## rock-salt EuTe (space group Fm3̄m)
DFT-PBEsol results
unit cell dimension a: 6.375 angstrom
lab value: a = 6.57 Å (rock-salt)

## argyrodite (Ag₈GeS₆)
DFT-PBE results
remark: it relaxed far from the starting structure
unit cell dimension a: 15.289 angstrom
b-axis lattice constant: 7.630 angstrom
lattice parameter c: 10.735 angstrom
lab value: a = 15.147, b = 7.47, c = 10.585 Å (298 K, powder XRD, on the paper's own axes)

## hexagonal P₄O₁₀
r2SCAN+D3 results
unit cell dimension a: 9.974 angstrom
lattice parameter c: 13.412 angstrom
lab value: a = 10.2, c = 13.5 Å (diffraction)

## Na3AlF6 (space group P21/c)
DFT-HSE06 results
unit cell dimension a: 5.414 angstrom
b-axis lattice constant: 5.624 angstrom
lattice parameter c: 9.483 angstrom
β angle: 124.69 deg
lab value: a = 5.392, b = 5.601, c = 7.756 Å (monoclinic alpha phase, powder, 5 K, P21/n setting, neutron diffraction, on the paper's own axes)